With LDA, we obtain for Sc2Ge2Te5 (P-3m1, trigonal) (+1% uniaxial strain along [1-100]) a calculated band gap of 0.62 eV.

With PBEsol, we obtain for Al2TaNbS8 (C2, monoclinic) (+3% biaxial strain in the (001) plane, other dimensions held) (remark: doubtful) a hole mass (harmonic mean over directions) of 1.220 m_e.

In experiments on FeSe (P4/nmm), the volume is 19.66 Å³/atom (295 K, diffraction). With rev-vdW-DF2, we obtain for iron selenide (Fm-3m, cubic) (remark: not the ground state) a volume of 16.5 Å³ per atom.

Calculations on Pt3CoAl4 (R3) with PET-OMat-S (machine-learned potential) yield a lowest optical phonon at the zone centre (negative if imaginary) of 92.58 cm⁻¹.

Calculations on Co2PtPdNi4 (Pmmm) with MACE-MPA-0 (machine-learned potential) yield a shear modulus (Hill average) of 97.65 GPa, a Young's modulus (Hill average) of 252.4 GPa, a Poisson's ratio (Hill average) of 0.292, a longitudinal speed of sound in a polycrystal of 5.479 km/s, a transverse speed of sound in a polycrystal of 2.967 km/s and an elastic Debye temperature of 427.7 K.

With PBEsol, we obtain for Mg2SSe (P-4m2, tetragonal) (+0.5% uniaxial strain along [110]) a lowest optical phonon at the zone centre (negative if imaginary) of 96.70 cm⁻¹, a mean electronic relative permittivity of 4.436 and a long-wavelength refractive index (mean over directions) of 2.106.

Calculations on KNaNiF4 (I4mm, tetragonal) with PBEsol yield a calculated band gap of 1.58 eV.

Calculations on K4AgAuP2 (Cm, monoclinic) with PBE (remark: doubtful: it includes the strain energy of another functional's geometry) yield an energy relative to the C2/m order with 100% unlike pairs of 0.392 meV/atom.

In the lab, unstrained InN (P63mc) shows a band gap of 0.7 eV (photoluminescence). With r²SCAN+D3(BJ), we obtain for wurtzite indium nitride (P6_3mc, hexagonal) (+2.25% shear strain between [11-20] and [0001]) (remark: doubtful: so small a gap may close between the k-points) a calculated band gap of 0.06 eV.

With optB88-vdW, we obtain for Hg6SSe5 (Cm) a volume of 30.5 Å³ per atom.

With MACE-MPA-0 (machine-learned potential), we obtain for TbYAl4 (P6/mmm, hexagonal) (-1.2% biaxial strain in the (11-20) plane) a volume of 20.5 Å³ per atom.

With PBE+D3(BJ), we obtain for CdHgI4 (C2/m) (remark: without LO-TO splitting) a top optical phonon of 123 cm⁻¹.

Calculations on SbSe3 (P4/mmm, tetragonal) (+5.4% shear strain between [001] and [100]) with PET-OMat-S (machine-learned potential) yield an energy relative to the unstrained cell of 1.781 meV/atom and a shear stress of 0.456 GPa.

With PBEsol, we obtain for VFeO3 (R3) (on the lattice of CrFeO3) a density of states within about 0.2 eV of the Fermi level of 0.943 states/eV per atom and a largest spin moment on one atom of 3.460 μB.

Calculations on KLaHfTiO6 (F-43m, cubic) with PBEsol yield a mean electron mass of 0.60 electron masses.

Calculations on In6GaTe6Se (R3m, rhombohedral) (+1% biaxial strain in the (0001) plane) with PBE yield a density of states within about 0.4 eV of the Fermi level of 0.405 states/eV per atom.